DFT results

Calculations on orthorhombic LuFe2Co2Pb2 (Pnnm, orthorhombic) with DFT-PBE yield a largest local magnetic moment (spin contribution) of 2.500 Bohr magnetons.
Calculations on Mg3MnO4 (Pm-3m) (+1% biaxial strain in the (001) plane) with DFT-PBEsol yield a largest local magnetic moment (spin contribution) of 4.254 Bohr magnetons, an elastic strain energy of 1.496 meV per atom and a mean in-plane stress (negative in compression) of 2.689 GPa.
With HSE03, we obtain for BaFe2PbO6 (P4/mmm) (-2.4% biaxial strain in the (001) plane) a largest local magnetic moment (spin contribution) of 3.638 Bohr magnetons.
With DFT-PBE, we obtain for tetragonal Ti3Fe5B2 (P4/mbm, tetragonal) a largest local magnetic moment (spin contribution) of 0.330 Bohr magnetons.
Calculations on monoclinic Mg3Mn3CoO8 (C2/m, monoclinic) with PBE+U yield a largest local magnetic moment (spin contribution) of 4.560 Bohr magnetons.
With WC, we obtain for orthorhombic Cs2MnTe2 (Ibam, orthorhombic) a largest local magnetic moment (spin contribution) of 4.128 Bohr magnetons.
With PBE+U, we obtain for Gd4CoPb8 (Pmm2) a largest local magnetic moment (spin contribution) of 6.960 Bohr magnetons.
Calculations on orthorhombic TiRu2NbO8 (Cmmm, orthorhombic) with DFT-r2SCAN (remark: doubtful: differences from other cells or methods may come from unequal k-meshes, smearings or other settings) yield a largest local magnetic moment (spin contribution) of 0.893 Bohr magnetons.
Calculations on GdCoGaAl3 (Pmma) with PBE+U yield a largest local magnetic moment (spin contribution) of 6.920 Bohr magnetons.
With DFT-r2SCAN, we obtain for monoclinic Sr2Ni3F10 (C2/m, monoclinic) a largest local magnetic moment (spin contribution) of 1.750 Bohr magnetons.
Calculations on orthorhombic Hf2VTiO8 (C222, orthorhombic) with DFT-HSE06 yield a largest local magnetic moment (spin contribution) of 0.811 Bohr magnetons.
With DFT-PBEsol, we obtain for H4FeO2Cl2 (C2/m) a largest local magnetic moment (spin contribution) of 3.338 Bohr magnetons.
With DFT-r2SCAN, we obtain for monoclinic ordered Ba0.75Sr0.25NiF4 (Cm, monoclinic) a largest local magnetic moment (spin contribution) of 1.760 Bohr magnetons.
Calculations on triclinic NaMnO2 (P-1, triclinic) (ε_biax = -3.6% in the (001) plane) with DFT (LDA) yield a largest local magnetic moment (spin contribution) of 3.672 Bohr magnetons. As measured, unstrained NaMnO2 (P-1) has an ordered moment of 2.92 μB (for Mn, neutron powder diffraction).
With DFT-HSE06, we obtain for Ge2VSbTe5 (P3m1) a largest local magnetic moment (spin contribution) of 2.092 Bohr magnetons.
Calculations on tetragonal TiNbO4 (I-4m2, tetragonal) with DFT-HSE06 yield a largest local magnetic moment (spin contribution) of 0.610 Bohr magnetons.